{"compound": "Ge: germanium with 2 O and 1 Si added, structure 19ce75", "method": "PBEsol", "E − E_start [eV]": 0.39}
{"compound": "LuAlI4", "space_group": "P2/c", "method": "DFT-r2SCAN", "ρ_calc [g/cm^3]": 4.61, "E_compound − E_competing phases [meV atom⁻¹]": 220, "cohesive energy per atom [eV atom⁻¹]": 3.15}
{"compound": "Ga2 Ni1 Tb1", "space_group": "Cmcm, orthorhombic", "method": "DFT-r2SCAN", "remark": "4f moments left out", "net magnetic moment μ [Bohr magnetons per atom]": 0.00}
{"compound": "(110)-oriented Be1 Co1 surface", "space_group": "Pm-3m, cubic", "system": "spin polarisation off", "method": "DFT-PBE", "work function [eV]": 5.01}
{"compound": "Mg1 Na2 Sn1", "space_group": "P63/mmc, hexagonal", "method": "DFT-HSE06", "computed lowest direct bandgap [eV]": 0.54}
{"compound": "Ca2 Zn1", "space_group": "I4/mmm, tetragonal", "method": "DFT-r2SCAN", "computed VBM–CBM gap [eV]": 0.00}
{"compound": "(010)-oriented CrB-type YbSi surface", "method": "r²SCAN+rVV10", "γ_surf [J/m2]": 0.96}
{"compound": "(10-10)-oriented As1 Na1 Sr1 surface", "space_group": "P-62m, hexagonal", "method": "r²SCAN+rVV10", "ionisation potential (IP) with the slab's exchange-correlation functional [eV]": 2.83, "χ (same functional as the slab calculation) [eV]": 1.36}
{"compound": "hexagonal YGaO3", "space_group": "P63cm, hexagonal", "system": "neutral O vacancy defect", "method": "DFT-r2SCAN", "M_tot(with vacancy) − M_tot(pristine) [μB]": 0.00}
{"compound": "AlHF2", "space_group": "C2/c", "method": "DFT-r2SCAN", "ΔE_f [eV atom⁻¹]": -2.57}
{"compound": "Ga35In1N36 with the Mg–P pair defect", "method": "HSE06 level and multiphonon plus radiative capture, with detailed balance", "DLTS peak temp. [K]": 545}
{"compound": "(001)-oriented B1 Ir2 Zn2 surface", "space_group": "Amm2, orthorhombic", "method": "learned potential, on a structure that it relaxed and DFT didn't", "C adsorption energy from a machine-learned potential (structure relaxed with the same potential) [eV]": 2.95, "adsorption energy E_ads of CH3 (structure optimized and energy computed with a machine-learning interatomic potential) [eV]": 0.24, "difference in adsorption energies (C minus CH3) from geometry optimisation with a machine-learned force field [eV]": 2.71}
{"compound": "B2 Mg1 Ni3", "space_group": "P6222, hexagonal", "method": "DFT-r2SCAN", "ΔE_f [eV atom⁻¹]": -0.39}
{"compound": "Ge1 O2 Sn1", "space_group": "P-1, triclinic", "method": "vdW-DF3-opt2", "ΔE_f [eV atom⁻¹]": -1.37}
{"compound": "CsW2P2", "space_group": "I4/mmm", "method": "DFT-PBE", "net magnetic moment μ [Bohr magnetons per atom]": 0.00}
{"compound": "(136)-oriented Al8 As9 Zn1 surface", "space_group": "Imm2, orthorhombic", "method": "DFT-r2SCAN", "γ_surf [J/m2]": 0.82}
{"compound": "KTlCO3", "space_group": "C2/c", "method": "DFT-r2SCAN", "donor level depth E_C − E_D (hydrogenic model) [meV]": 144.63, "effective donor Bohr radius a_D [Å]": 4.4, "ε_static (point-charge screening)": 13.7}
{"compound": "3R-WS2", "space_group": "R3m", "method": "r²SCAN+D4", "mean atomic volume [Å³ per atom]": 18.2, "experimental value": "volume 17.74 Å³/atom (diffraction)"}
{"compound": "beryllium hydroxide", "space_group": "C2, monoclinic", "method": "DFT-HSE06", "computed VBM–CBM gap [eV]": 7.15}
{"compound": "lithium tellurate", "space_group": "C2/c, monoclinic", "method": "DFT (LDA)", "computed lowest direct bandgap [eV]": 2.66}
{"compound": "Ge grown at 900 °C and doped with Ga to 10^20.2 cm⁻³", "method": "r²SCAN", "remark": "an upper limit", "log10 of the compensating charge density in cm⁻³": 12}
{"compound": "(0001)-oriented Ca4 Cu3 P3 surface", "space_group": "R3m, rhombohedral", "method": "learned potential, on a structure that it relaxed and DFT didn't", "N adsorption energy from a machine-learned potential (structure relaxed with the same potential) [eV]": -0.51}
{"compound": "CsYSe2", "space_group": "P63/mmc", "method": "r²SCAN+rVV10", "mean atomic volume [Å³ per atom]": 31.9}
{"compound": "Na2Ta3Se6", "space_group": "P-62m", "system": "(0001) surface", "method": "DFT-PBE", "work function [eV]": 1.65}
{"compound": "Ba3BiN", "space_group": "Pm-3m", "system": "(110) surface", "method": "r²SCAN+rVV10", "γ_surf [J/m2]": 0.57}
{"compound": "C1 N3 Na1 Si1", "space_group": "Pca21, orthorhombic", "method": "DFT-r2SCAN", "computed VBM–CBM gap [eV]": 4.71}
{"compound": "NiGaSi", "space_group": "F-43m", "system": "(110) surface, no spin", "method": "DFT-r2SCAN", "work function [eV]": 4.84}
{"compound": "RaBeSe2", "space_group": "P21/c", "method": "r²SCAN+rVV10", "mean atomic volume [Å³ per atom]": 27.0}
{"compound": "(111)-oriented O7 Ta2 Tl2 surface", "space_group": "Fd-3m, cubic", "method": "DFT-r2SCAN", "γ_surf [J/m2]": 1.02}
{"compound": "Am1 C2 Fe1", "space_group": "Amm2, orthorhombic", "method": "DFT-r2SCAN", "net magnetic moment μ [Bohr magnetons per atom]": 1.21}
{"compound": "magnesium oxide", "space_group": "P63/mmc, hexagonal", "method": "DFT-r2SCAN", "ΔE_f [eV atom⁻¹]": -2.88, "experimental value": "MgO (Fm-3m): formation enthalpy -601.6 kJ/mol"}
{"compound": "(111)-oriented B1 C1 Ni1 Th1 surface", "space_group": "P4/nmm, tetragonal", "method": "RPBE", "DFT-RPBE adsorption energy E_ads of N [eV]": -0.58, "DFT-RPBE adsorption energy E_ads of O [eV]": -1.02, "ΔE_N* − ΔE_O* (RPBE) [eV]": 0.44}